Computed values

GaHoO3 [Pnma, orthorhombic] was studied in DFT (r2SCAN), where its formation energy from the elements equals -3.0 eV per atom.

Al2La3I4 [P3m1, trigonal] was studied in DFT (r2SCAN), where its formation energy from the elements equals -1.3 eV per atom.

TaTi6FeO16 [C2/m, monoclinic] was studied in r2SCAN+U, where its formation energy from the elements equals -3.1 eV per atom.

NiPrO3 perovskite [Pnma, orthorhombic] was studied in DFT (r2SCAN), where its formation energy from the elements equals -2.4 eV per atom.

Within DFT (r2SCAN), CdSrO2 [I4_1/amd, tetragonal] is found to have a formation energy from the elements of -2.1 eV per atom.

Within DFT (r2SCAN), CuNi3MnGd [R3m, rhombohedral] is found to have a formation energy from the elements of -0.3 eV per atom.

Within DFT (r2SCAN), HoYRu2B4 [Amm2] is found to have a formation energy from the elements of -0.4 eV per atom.

Within DFT (r2SCAN), ordered Mg2.5Zn0.5Ga [I4/mcm, tetragonal] is found to have a formation energy from the elements of -0.1 eV per atom.

HgSi32C32 [P-3m1] was studied in DFT (r2SCAN), where its formation energy from the elements equals -0.3 eV per atom.

Within DFT (r2SCAN), α-selenium dioxide is found to have a formation energy from the elements of -0.7 eV per atom. Experiment gives it a formation enthalpy of -225.4 kJ/mol (298 K).

Within r2SCAN+rVV10, BiGaKSb3 [Pnma, orthorhombic] is found to have a formation energy from the elements of -0.3 eV per atom.

Au2CdSiTe4 [I-42m, tetragonal] was studied in HSE06+D3, where its formation energy from the elements equals -0.1 eV per atom.

Within DFT (r2SCAN), Rh9La3SiB5 [P-62m, hexagonal] is found to have a formation energy from the elements of -0.8 eV per atom.

Y2GeTe7 [Cmm2] was studied in vdW-DF-cx, where its formation energy from the elements equals -0.8 eV per atom.

ordered InAs0.5P0.5 [P-4m2, tetragonal] was studied in hybrid DFT (HSE06), where its formation energy from the elements equals -0.3 eV per atom.

Mg3B2 [R-3m, rhombohedral] was studied in r2SCAN+rVV10, where its formation energy from the elements equals -0.1 eV per atom.

ordered Ba0.5Sr1.5ScGaO5 [P1, triclinic] was studied in DFT (r2SCAN), where its formation energy from the elements equals -3.1 eV per atom.

Within DFT (r2SCAN), InCdPS [Pmn2_1, orthorhombic] is found to have a formation energy from the elements of -0.6 eV per atom.

Within DFT (r2SCAN), PdPtSe2 [Pmmm] is found to have a formation energy from the elements of -0.4 eV per atom.

Within DFT (r2SCAN), MoNb2Se [P4mm, tetragonal] is found to have a formation energy from the elements of -0.4 eV per atom.

Ru3Hf3GeAs2 [P-62m, hexagonal] was studied in DFT (r2SCAN), where its formation energy from the elements equals -0.9 eV per atom.

CaMgP2Se6 [R3] was studied in rev-vdW-DF2, where its formation energy from the elements equals -0.7 eV per atom.

VSc2LiB4N2 [R-3m, rhombohedral] was studied in DFT (r2SCAN), where its formation energy from the elements equals -0.9 eV per atom.

Ge2SiAs3 [C2/m, monoclinic] (non-spin-polarized) was studied in DFT (r2SCAN), where its formation energy from the elements equals 0.0 eV per atom.

nickel(III) oxide [P2/m, monoclinic] was studied in r2SCAN+U, where its formation energy from the elements equals -0.9 eV per atom. Measurements on Ni2O3 (phase not stated) find a formation enthalpy of -489.5 kJ/mol, or -1.015 eV/atom.

Within DFT (r2SCAN), VGa2O4 [Imma, orthorhombic] is found to have a formation energy from the elements of -2.1 eV per atom.

Ag4TlS3 [P4/mmm, tetragonal] was studied in DFT (r2SCAN), where its formation energy from the elements equals -0.1 eV per atom.

Within DFT (r2SCAN), selenium [P2/c, monoclinic] is found to have a formation energy from the elements of 0.0 eV per atom. In experiments on Se (amorphous), the formation enthalpy is 1.2 kcal/mol (298 K, glassy).

Within r2SCAN+D4, YCI [P2_1/c, monoclinic] is found to have a formation energy from the elements of -1.0 eV per atom.

SrZrO3 [Pnma] was studied in DFT (r2SCAN), where its formation energy from the elements equals -3.6 eV per atom. In experiments on it, the formation enthalpy is -1768 kJ/mol (orthorhombic perovskite, powder, 298.15 K, emf third-law analysis combined with binary oxide data).

Within DFT (r2SCAN), Sc2HfAu3 [Cmmm] (no spin) is found to have a formation energy from the elements of -0.7 eV per atom.

Within DFT (r2SCAN), Ni4TiH [Cmmm, orthorhombic] is found to have a formation energy from the elements of -0.3 eV per atom.